crystal  space group  functional  result
rhombohedral B₂₄UZr  R3̄m  the Hubbard-I limit (on PBEsol, with multiplets scaled as the lanthanides' are)  valency of the f-element ion within the Hubbard-I approximation 4; valence-band-to-f charge-transfer energy in the Hubbard-I approximation 0.5 eV
CeZrSb  P4/nmm  the Hubbard-I limit (on PBEsol, with multiplets scaled to measurement)  valency of the f-element ion within the Hubbard-I approximation 3; valence-band-to-f charge-transfer energy in the Hubbard-I approximation 3.5 eV
rhombohedral BaEuF₄  R3̄m  the Hubbard-I limit (on PBEsol, with multiplets scaled to measurement)  valency of the f-element ion within the Hubbard-I approximation 2
orthorhombic Ca₂Ge₄Mg₄Nd  Immm  the Hubbard-I limit (on PBEsol, with multiplets scaled to measurement)  valency of the f-element ion within the Hubbard-I approximation 3; valence-band-to-f charge-transfer energy in the Hubbard-I approximation 1.8 eV
tetragonal ScSiU  P4/nmm  the Hubbard-I limit (on PBEsol, with multiplets scaled as the lanthanides' are)  valency of the f-element ion within the Hubbard-I approximation 3; valence-band-to-f charge-transfer energy in the Hubbard-I approximation 2.7 eV
tetragonal CeOSe  P4/nmm  the Hubbard-I limit (on PBEsol, with multiplets scaled to measurement)  valency of the f-element ion within the Hubbard-I approximation 3; valence-band-to-f charge-transfer energy in the Hubbard-I approximation 6.3 eV
NpPd5Al2  I4/mmm  the Hubbard-I limit (on PBEsol, with multiplets scaled as the lanthanides' are)  valency of the f-element ion within the Hubbard-I approximation 3; valence-band-to-f charge-transfer energy in the Hubbard-I approximation 3.6 eV
rhombohedral BrCGd₂  R3̄m  the Hubbard-I limit (on PBEsol, with multiplets scaled to measurement)  valency of the f-element ion within the Hubbard-I approximation 3; valence-band-to-f charge-transfer energy in the Hubbard-I approximation 5.3 eV